[DFT-PBEsol] cubic PrH2: volume = 14 Å³ per atom; vs measured: volume = 13.80 Å³/atom (diffraction)
[r2SCAN0] Na2O2 in No. 189: formation energy = -1.2 eV per atom; vs measured: formation enthalpy = -515 kJ/mol (298 K)
[DFT-r2SCAN] pyrophanite (MnTiO3): formation energy = -2.8 eV per atom; vs measured: formation enthalpy = -1359 kJ/mol (298 K, Kubaschewski's thermochemical tables)
[revTPSS] zircon-type HoVO4: isotropic shear modulus = 51.1 GPa, isotropic Young's modulus = 136 GPa, isotropic Poisson's ratio = 0.334, elastic constant C11 = 247 GPa, elastic constant C12 = 49.0 GPa, elastic constant C13 = 85.9 GPa; vs measured: C11 = 246.4 GPa
[DFT-r2SCAN] chalcopyrite CuInSe2 in I-42d: lattice constant a = 5.800 Å, lattice constant c = 11.665 Å; vs measured: a = 5.783 Å (chalcopyrite)
[MACE-MPA-0 (a learned potential that was trained on PBE), at its own relaxed structure and not DFT's] erlichmanite (OsS2): volume = 15 Å³ per atom; vs measured: volume = 14.79 Å³/atom (diffraction)
[PBE+D3] orthorhombic K3SbS4: highest phonon at Γ with LO-TO splitting = 374 cm⁻¹
[DFT-HSE06] Rb2AgVS4 in No. 70: calculated least direct gap = 2.55 eV